Simulation summary

Compound; Space group; Case; Functional; Remark; Result; experiment
K2ThF6; P-62m; -; DD-RSH-CAM; -; "theoretical largest gap near EF 13.06 eV; theoretical energy separation between the highest filled and lowest empty states 13.06 eV"; -
MoCr3Rh4; I4/mmm; -; r2SCAN; "not the ground state; doubtful: it includes the strain energy of another functional's geometry"; formation energy 0.02 eV per atom; -
tetragonal ThAu2Si2(100) slab; I4/mmm; 4.3 Å slab; r2SCAN; -; WF 4.22 eV; -
hexagonal MoNi2(11-20) slab; P6/mmm; 10.1 Å slab; r2SCAN; -; WF 4.89 eV; -
Ge2Si2C; Cm; -; MACE-MPA-0 (machine-learned potential); without LO-TO splitting; highest Γ-point phonon frequency 586 cm-1; -
Na2CrO4; I-42m; neutral Na vacancy, 28-atom cell, from the pure elements; PBEsol; -; formation energy E_f 4.90 eV; -
Ti2PdNiSi4; Pm; W substituting for Ti (7-fold site), 1 in 8; optPBE-vdW; -; density of states within about 0.4 eV of the Fermi energy 0.460 states/eV per atom; -
trigonal HfTi2Se6; P-31m; sheet, 2L; HSEsol; doubtful: this k-mesh is coarse for a metal; E_vac − E_CBM 5.28 eV; -
rhombohedral Pd5Sn; R32; -; PBEsol; without LO-TO splitting; highest Γ-point phonon frequency 211 cm-1; -
cubic Ca3GaN; Pm-3m; P_N defect, 1/7 substitution; r2SCAN; -; "lattice parameter along the a axis 4.931 Å; mean dopant–neighbour distance over the 6 closest atoms 2.685 Å; relative variation of the volume per atom 4.992 %"; -
antiperovskite La3AlN; Pm-3m; -; PBEsol; -; density of states within about 0.4 eV of the Fermi energy 0.599 states/eV per atom; -
orthorhombic strontium diiodide (SrI2); Pbca; (010) surface plane, 15.2 Å slab; PBEsol+D3(BJ); doubtful: it includes the strain energy of another functional's geometry; surface formation energy 0.39 J/m^2; -
BaSrMg4; F-43m; neutral Sr vacancy, 24-atom cell, from the pure elements; PET-MAD-S 1.6 (machine-learned potential); -; formation energy E_f 1.62 eV; -
tetragonal TiNi2Si2; I4/mmm; Al_Si defect, 10% Al doping; SCAN+rVV10; -; density of states within about 0.4 eV of the Fermi energy 0.672 states/eV per atom; -
Ni4CuSe8; F-43m; (001) surface, 9.9 Å film; PBEsol; -; density of states within about 0.2 eV of the Fermi energy 0.557 states/eV per atom; -
orthorhombic germanium(II) telluride (GeTe); P2_12_12_1; -; HSE03; -; theoretical lowest direct band-gap energy E_dir 1.038 eV; -
orthorhombic TaMo2BC; Pmc2_1; -; PBEsol; -; volume per atom 11.4 Å³/atom; -
monoclinic In3Au2Sb3P2; C2/m; -; TM; doubtful: it includes the strain energy of another functional's geometry; formation energy 0.05 eV per atom; -
tetragonal OsAl2B2; P4/mbm; -; PET-OMat-S (machine-learned potential); -; volume per atom 10.5 Å³/atom; -
monoclinic Ba2CuP2O8(001) slab; C2/m; 19.8 Å slab; vdW-DF-cx; "not the ground state; doubtful"; WF 4.49 eV; -
tetragonal barium dioxide; I4/mmm; -; SevenNet-l3i5+D3(BJ) (machine-learned potential); -; volume per atom 16.9 Å³/atom; volume = 16.52 Å³/atom (diffraction)
orthorhombic ZnGa2SnN4; Pmm2; N_i^{×} defect, 32-atom supercell; r2SCAN; -; "total spin moment per cell 1.031 μB; highest spin moment of any atom 0.237 μB"; -
orthorhombic Ir5Rh; Amm2; -; r2SCAN; -; "lattice parameter along the a axis 4.410 Å; lattice constant b 2.726 Å; unit cell dimension c 14.15 Å"; -
InAl4N5; Imm2; neutral In vacancy, 50-atom cell; r²SCAN+D4; -; "total spin moment per cell 3 μB; highest spin moment of any atom 0.621 μB"; -